Bi2Te3, sheet
functional: DFT-HSE06
VBM depth below vacuum: 5.7 eV

In3PAs2 (space group No. 119), (100) surface, thickness t = 6.4 Å
functional: DFT-r2SCAN
VBM depth below vacuum: 5.2 eV

wurtzite CdSe (space group P63mc), (11-20) surface, 8.6 Å film
functional: PBE0@PBE
VBM depth below vacuum: 6.8 eV
experiment: CdSe (wurtzite, P63mc): ionisation energy 6.62 eV (photothreshold)

Mg2ZnCl6 (space group No. 12), sheet, 1-layer
functional: PBE+D3(BJ)
VBM depth below vacuum: 8.0 eV

ScN, (001) film, thickness ≈ 11 Å, In substituted for the outermost Sc
functional: WC
VBM depth below vacuum: 4.0 eV

MoSSe (space group No. 186), sheet, N = 5 layers
functional: DFT-PBEsol
remark: doubtful
VBM depth below vacuum: 3.6 eV

β-Li2SO4, (001) surface, thickness t = 7.9 Å
functional: DFT-PBE
VBM depth below vacuum: 7.1 eV

2H-WS2, sheet, N = 3 layers
functional: DFT-HSE06
VBM depth below vacuum: 5.6 eV
experiment: WS2 (R3m): ionisation energy 5.74 eV (film, 1 layer)

3C-SiC (space group No. 216), (110) surface, 6.2 Å slab, dangling bonds saturated with H
functional: DFT-PBE
VBM depth below vacuum: 5.2 eV

chalcopyrite MgSiN2, (110) surface, thickness t = 8.1 Å
functional: AM05
VBM depth below vacuum: 5.3 eV

Sn2Ge2SSe3 (space group No. 6), sheet, N = 2 layers
functional: DFT-PBE
remark: doubtful
VBM depth below vacuum: 4.7 eV

NaAg2SbS4 (space group No. 121), (100) surface, thickness t = 12.1 Å
functional: DFT (LDA)
VBM depth below vacuum: 5.6 eV

Cd2Zn3S4Se (space group R3m), (11-20) surface, 4.0 Å film
functional: DFT-r2SCAN
VBM depth below vacuum: 6.2 eV

Sc3InN4 (space group No. 11), (010) surface, thickness t = 4.9 Å
functional: DFT-PBE
VBM depth below vacuum: 3.7 eV

AlGa3Se2S2, sheet
functional: HSE06@PBE
remark: doubtful
VBM depth below vacuum: 6.3 eV

ferroelectric LiTaO3 (space group No. 161), (11-20) surface, thickness t = 10.4 Å
functional: WC
VBM depth below vacuum: 6.7 eV